First-principles data

- Sr2Cu2SiGe [Pmm2]: PBEsol average DOS within approximately ±0.2 eV of the Fermi level 0.574 states/eV per atom
- bismuth ruthenium iron oxide Bi2RuFeO6 [R3, #146]: PBEsol (remark: doubtful) spin polarisation near the Fermi level 21.83 %
- Pd5Ge2Si3 [C2/m, #12]: MACE-MPA-0 (machine-learned potential) formation enthalpy -0.36 eV per atom
- intermetallic Hf4Zr3Sn [Pmm2, #25], [010] axis strained uniaxially by -1.5%: LDA average DOS within approximately ±0.2 eV of the Fermi level 0.874 states/eV per atom, strain energy 2.019 meV atom⁻¹, stress along the uniaxial loading direction (positive for tension) -2.302 GPa
- CoAgCu [Imm2], at 6 GPa: r2SCAN (remark: doubtful: the average over energy may be far from the value at the Fermi level itself, and can even change the other way) average DOS within approximately ±0.2 eV of the Fermi level 0.631 states/eV per atom
- Mn3AgN [P-4m2], +2% biaxial strain in the (001) plane: PET-OMat-S (machine-learned potential) (remark: doubtful) V/N 13.0 Å^3/atom [measured: unstrained Mn3AgN (Pm-3m): volume = 12.99 Å³/atom (diffraction)]
- lithium cadmium germanide Li2CdGe [Fm-3m, #225]: PBEsol V/N 15.9 Å^3/atom
- SrTi3O6 [P4/mmm]: MACE-MPA-0 (machine-learned potential) V/N 11.9 Å^3/atom
- PdS2 [I41/amd]: PBE (remark: doubtful) formation enthalpy 0.13 eV per atom [measured: PdS2 (Pbca): formation enthalpy = -81.2 kJ/mol (298 K)]
- palladium selenide Pd4Se [P-421c, #114], +0.5% biaxial strain parallel to (001): PBE average DOS within approximately ±0.2 eV of the Fermi level 0.480 states/eV per atom
- intermetallic Au3Zn [Pm-3m, #221]: WC formation enthalpy -0.13 eV per atom
- MnTe [P63/mmc], +2% biaxial strain in the (11-20) plane: r2SCAN net magnetization 0.00 μB per atom
- sodium hydride NaH [Fm-3m, #225], [001] axis strained uniaxially by -1.2%: PBE+D3(BJ) strain energy 0.322 meV atom⁻¹, stress along the uniaxial loading direction (positive for tension) -0.621 GPa
- Hf2SnS3Se3, sheet, +3% biaxial strain in its plane: r2SCAN electron affinity 5.60 eV
- intermetallic Ca3Pb [Pm-3m, #221], [001] axis strained uniaxially by -0.8%: PBEsol mass density 4.386 g/cc, ⟨dNN⟩ 3.520 Å, shortest Pb–X distance (X in the first shell) 3.520 Å, longest center-to-vertex distance in the Pb coordination polyhedron 3.538 Å, average transverse strain 0.210 %
- InAl3PAs3 [Pm, #6], [001] axis strained uniaxially by -2.4%: GW (G₀W₀@PBE) theoretical electronic band gap 1.76 eV
- calcium zinc phosphide CaZn2P2 [P-3m1, #164], [0001] axis strained uniaxially by -2%: PBEsol (remark: without LO-TO splitting) maximum zone-center phonon frequency (no LO-TO splitting) 305 1/cm
- lead tin titanium oxide Pb2SnTiO6 [P4mm, #99]: PBE orientationally averaged effective hole mass (harmonic average) 0.644 mₑ
- SrPbSn2O6 [I4mm]: MACE-MPA-0 (machine-learned potential) V/N 14.1 Å^3/atom
- wurtzite InSb, +3% (11-20) biaxial strain, out-of-plane dimension fixed: RPBE theoretical electronic band gap 0.00 eV [measured: unstrained InSb (cubic, F-43m): band gap = 0.18 eV (300 K)]
- calcium lanthanum palladium germanide CaLaPd4Ge4 [C2/m, #12], [010] axis strained uniaxially by +3%: PBEsol average DOS within approximately ±0.2 eV of the Fermi level 0.521 states/eV per atom, strain energy 5.733 meV atom⁻¹, stress along the uniaxial loading direction (positive for tension) 3.490 GPa
- body-centered cubic W: r2SCAN stiffness matrix element C44 147.1 GPa, VRH Poisson's ratio 0.294, longitudinal sound speed in the polycrystalline material 5.290 km s⁻¹, transverse wave speed cT in a polycrystalline solid 2.860 km s⁻¹, Debye temperature from elastic constants 379.4 K [measured: C44 = 160 GPa (bcc), Poisson's ratio = 0.28 (wire), longitudinal speed of sound = 5.216 km/s (298 K, quasi-isotropic), transverse speed of sound = 2890 m/s (298 K, annealed), Debye temperature = 310 K (bcc, mean value)]
- RbPbI2Br [Pmmm, #47], external pressure of 1.5 GPa: revTPSS orientationally averaged effective hole mass (harmonic average) 0.369 mₑ
- rutile WO2 [P42/mnm, #136]: LDA V/N 10.8 Å^3/atom [measured: WO2 (P21/c): volume = 11.09 Å³/atom (diffraction)]